Formula & Symmetry & System & Theory & Remark & Result & measured \\
\hline
Ca3BN3 & P4/mmm & -3.6% biaxial strain in the (001) plane, other dimensions held & PBEsol & - & average nearest-neighbor distance ⟨d$_{NN}$⟩ 1.877 Å; shortest N–neighbor distance in the first coordination shell 1.346 Å; maximum first-shell N–neighbour separation r$_{max}$ 2.399 Å & - \\
PbFCl-type CaFCl & - & (001) in-plane biaxial strain of +3% & PBEsol & without LO-TO splitting & highest phonon wavenumber at q = 0 (without LO–TO splitting) 326 1/cm & - \\
rock-salt HfC & Fm$\bar{3}$m, #225 & - & PBEsol & - & electrical resistivity at 300 K 13.4 μΩ·cm & resistivity = 40 μΩ cm (cubic, 293 K) \\
LaAg & Pm$\bar{3}$m, #221 & - & rSCAN & - & electronic density of states near the Fermi level (within about 0.2 eV) 0.884 states/eV per atom; mean Fermi speed 5.189 10⁵ m/s & - \\
graphite (C) & P63/mmc & +2.4% biaxial strain in the (0001) plane & r²SCAN+rVV10 & - & atomic volume 9.2 Å3/atom & unstrained C (P63/mmc): volume = 8.82 Å³/atom (diffraction) \\
Ga$_{2}$AlAs$_{3}$ & I$\bar{4}$m2, #119 & - & PBEsol & - & transverse wave speed c$_{T}$ in a polycrystalline solid 2.967 km/s; Debye temperature from elastic constants 346.0 K & - \\
Ta2MoN3 & P-6 & - & r2SCAN & - & enthalpy of formation -0.95 eV atom⁻¹ & - \\
TaMoW$_{2}$ & P4/mmm, #123 & - & r2SCAN & - & atomic volume 16.3 Å3/atom & - \\
NaBiS$_{2}$ & R$\bar{3}$m, #166 & - & PBEsol & - & calculated electronic band gap 1.39 eV & NaBiS2 (alloy, Fm-3m): band gap = 1.4 eV (nanostructure, optical absorption) \\
Hf$_{2}$ZrC$_{2}$N & P$\bar{3}$m1, #164 & - & SevenNet-l3i5 (machine-learned potential) & - & atomic volume 12.5 Å3/atom & - \\
TiSiC$_{2}$ & R3m, #160 & +2% (0001) biaxial strain, out-of-plane dimension fixed & PBEsol & - & average nearest-neighbor distance ⟨d$_{NN}$⟩ 1.951 Å; shortest C–neighbor distance in the first coordination shell 1.916 Å; maximum first-shell C–neighbour separation r$_{max}$ 2.081 Å & - \\
LaPb3 & Pm-3m & - & PBEsol & - & electronic density of states near the Fermi level (within about 0.4 eV) 0.608 states/eV per atom; Hill shear modulus 23.99 GPa; isotropic Young's modulus in the Voigt–Reuss–Hill (VRH) scheme 62.86 GPa; elastic stiffness c11 76.24 GPa; elastic stiffness c12 44.66 GPa; elastic stiffness c44 31.75 GPa & - \\